gamma-CuTi (P4/nmm) by WC (remark: doubtful: it includes the strain energy of another functional's geometry) => energy of formation -0.15 eV/atom; vs experiment: formation enthalpy -22.25 kJ/mol (calorimetry)
ZrTi₂SrO₆ (P4/mmm), pressure: 4 GPa by DFT-PBE => density of states within about 0.2 eV of the Fermi level 0.471 states/eV per atom
SnSi₅ (P3m1) by PET-MAD-S 1.6 (machine-learned potential) (remark: without LO-TO splitting) => top optical phonon 494 cm-1
Al₇Pt₃ (Im-3m), -3% (110) biaxial strain, out-of-plane dimension fixed by DFT (LDA) => density of states within about 0.4 eV of the Fermi level 0.246 states/eV per atom, mean in-plane stress, positive in tension -11.08 GPa
ReSnO₅ (Amm2) by SCAN (remark: doubtful: it includes the strain energy of another functional's geometry) => energy of formation -1.50 eV/atom
Si₂GeSn (P-4m2), (110) biaxial strain, ε = -1% by DFT (r2SCAN) (remark: without LO-TO splitting) => top optical phonon 387 cm-1
fluorite CdF2 (Fm-3m), on the lattice of CaF2 by GW (G0W0 from PBE) => calculated smallest direct gap 5.881 eV; vs experiment: unstrained CdF2 (Fm-3m): smallest direct gap 8.7 eV
Si₂GeN₄ (P2₁/m), -1% uniaxial deformation along [010] by HSE06@PBE => calculated smallest direct gap 5.400 eV